First-principles data

HfSn2C3 (P3m1, no. 156) | DD-RSH-CAM | calculated band gap: 1.87 eV
Li2LaAlO4 (I-42m) | optB88-vdW | lowest optical phonon at the zone centre (negative if imaginary): 181.8 cm⁻¹
NiRu3 (C2/m) | r²SCAN | volume: 12.9 Å³/atom
InGa3P2Sb2 (P3m1, no. 156), -1.5% biaxial strain in the (0001) plane | PET-OMat-S (machine-learned potential) | energy relative to the unstrained cell: 4.717 meV/atom | mean in-plane stress, positive in tension: -1.914 GPa
CoGe (Pnma, no. 62), -1% biaxial strain in the (010) plane | r²SCAN | lattice constant a: 5.300 Å | lattice constant b: 3.199 Å | lattice constant c: 6.033 Å | density: 8.542 g/cm³ | mean distance to the nearest neighbour: 2.319 Å | shortest distance from Co to its first shell of neighbours: 2.319 Å; vs experiment: unstrained CoGe (Ni3Sn4 type, C2/m): density 8.24 g/cm³ (pycnometric)
CuNbO3 (C2/m, no. 12) | r2SCAN+D3(BJ) | calculated band gap: 1.26 eV; vs experiment: band gap 2.0 eV
TaAsP (P-1, no. 2) | r²SCAN | volume: 17.1 Å³/atom
Mo2IrSi3 (P4/mmm, no. 123), +3% biaxial strain in the (110) plane, other dimensions held | r²SCAN (remark: without LO-TO splitting) | top optical phonon: 328 cm-1